Q: What does r2SCAN+rVV10 give for tetragonal ZnBeF4 (zinc tetrafluoroberyllate) (I-4)?
A: The formation energy is -2.95 eV per atom.

Q: What does DFT-PBE give for tetragonal BaCuSn (P4/nmm)?
A: The density is 6.02 g/cm³, the energy above competing phases is 91 meV/atom, the cohesive energy is 3.25 eV/atom and the states at Fermi level is 0.66 per eV per atom.

Q: What does DFT-r2SCAN give for KGd(SeO4)2 (P-3m1)?
A: The bulk modulus is 28 GPa.

Task: estimate the r2SCAN+rVV10 result for tetragonal Rb2CrCl5 (I4mm).
Answer: volume 29.5 Å³ per atom

Task: estimate the DFT-HSE06 result for trigonal Mg2HgAs2 (P3m1).
Answer: computed least direct gap 0.43 eV

Q: What does DFT-PBE give for Cs2CaTiSe4 (Fddd)?
A: The formation energy is -1.40 eV per atom.

Task: estimate the r2SCANh result for hexagonal BeTiN2 (P63mc).
Answer: computed least direct gap 2.79 eV and density 4.00 g/cm³

Task: estimate the DFT-HSE06 result for CaCd2As2 (P-3m1).
Answer: volume 24.4 Å³ per atom
Experimentally, it has a volume of 23.99 Å³/atom (diffraction).

Task: estimate the DFT-r2SCAN result for orthorhombic KB2H7 (Pca21).
Answer: volume 10.6 Å³ per atom

Task: estimate the DFT-PBE result for orthorhombic Ce2CrN3 (Immm).
Answer: net magnetic moment 0.00 μB per atom

Task: estimate the DFT-r2SCAN result for orthorhombic CsRb2Au7 (Amm2).
Answer: formation energy -0.31 eV per atom

Q: What does DFT-r2SCAN give for RaMgPt2 (I4/mcm)?
A: The formation energy is -0.36 eV per atom.

Task: estimate the r2SCAN+rVV10 result for rhombohedral Na2SeI6 (R-3).
Answer: formation energy -0.62 eV per atom

Q: What does r2SCAN+rVV10 give for monoclinic K2Ga2Te3 (C2/m)?
A: The computed band gap is 1.45 eV.

Q: What does DFT-HSE06 give for LiNbO3 (P-3)?
A: The computed band gap is 5.53 eV.
Experiment gives LiNbO3 (R3c) an optical gap of 3.78 eV.

Q: What does DFT-HSE06 give for monoclinic CuGa2Se3Br (Cm)?
A: The computed least direct gap is 1.67 eV.

Task: estimate the HSEsol result for tetragonal Mg4CdTe5 (I-4).
Answer: volume 33.2 Å³ per atom

Task: estimate the DFT-r2SCAN result for Ti9Ge (Amm2).
Answer: net magnetic moment 0.00 μB per atom

Task: estimate the DFT-HSE06 result for rhombohedral CsSnSbSe3 (R3m).
Answer: computed band gap 1.33 eV

Task: estimate the r2SCAN+rVV10 result for trigonal NaLiGeS3 (P31).
Answer: formation energy -0.96 eV per atom

Q: What does r2SCAN+U give for Sr2VMoO6 (Fmm2)?
A: The volume is 12.2 Å³ per atom.

Q: What does r2SCAN+U give for monoclinic MnTcBr4Cl2 (C2)?
A: The largest atomic moment is 4.46 μB, the magnetisation is 0.00 T and the lead of parallel spins over the best other order is -13 meV per magnetic atom.

Q: What does r2SCAN+D4 give for monoclinic NbI2Br3 (C2/m)?
A: The density is 4.60 g/cm³ and the energy above competing phases is 2 meV/atom.

Q: What does DFT-PBE give for orthorhombic CeCu3Al6 (Amm2)?
A: The net magnetic moment is 0.08 μB per atom.